Simulation summary

ReMoS₄ (P-6m2), under 6 GPa by optB88-vdW → average volume per atom 16.7 Å³ per atom
Al₃AgGd (I4mm) by PBEsol → average volume per atom 19.5 Å³ per atom
InLiSe₂ (P-4m2) by optB88-vdW → average volume per atom 26.7 Å³ per atom
In₂O₃ (Pbcn) by PBE → average volume per atom 12.9 Å³ per atom; vs measured: In2O3 (R-3c): volume 12.61 Å³/atom (diffraction)
Be3ZnSe4 (P3m1) by WC → average volume per atom 18.2 Å³ per atom
ordered Sn₃Sb₀.₅As₁.₅ (R-3m) by PBEsol → average volume per atom 31.2 Å³ per atom
Co₂Mn₂ZrCa (Imm2), biaxially strained by +2% in the (001) plane by PBEsol → average volume per atom 14.6 Å³ per atom
Al₂LuYO₆ (I-42m) by LDA → average volume per atom 9.6 Å³ per atom
CoNiGeSi (P21) by PET-MAD-S 1.6 (machine-learned potential) → average volume per atom 11.5 Å³ per atom
ordered Mg₀.₅Zn₀.₅MoO₄ (P2) by PET-OMat-S (machine-learned potential) → average volume per atom 11.3 Å³ per atom
H₄MgO₂Cl₂ (C2/m) by AM05 → average volume per atom 13.4 Å³ per atom; vs measured: volume 12.65 Å³/atom (298 K, diffraction)
In₄PN₃ (P-43m) by r2SCAN → average volume per atom 17.9 Å³ per atom
InYAl2N4 (P-42m) by PBEsol → average volume per atom 13.3 Å³ per atom
ordered Sn₀.₂₅Si₀.₇₅O₂ (C2), under 3 GPa by MACE-MPA-0 (machine-learned potential) → average volume per atom 14.1 Å³ per atom
ordered Ba₀.₅Sr₀.₅TiO₃ (P4/mmm), biaxially strained by -1.2% in the (100) plane by PET-OMAD-S (machine-learned potential) → average volume per atom 12.0 Å³ per atom
Ga₇P₃Sb₄ (R3m), +2% uniaxial deformation along [0001] by PET-OMat-S (machine-learned potential) → average volume per atom 26.3 Å³ per atom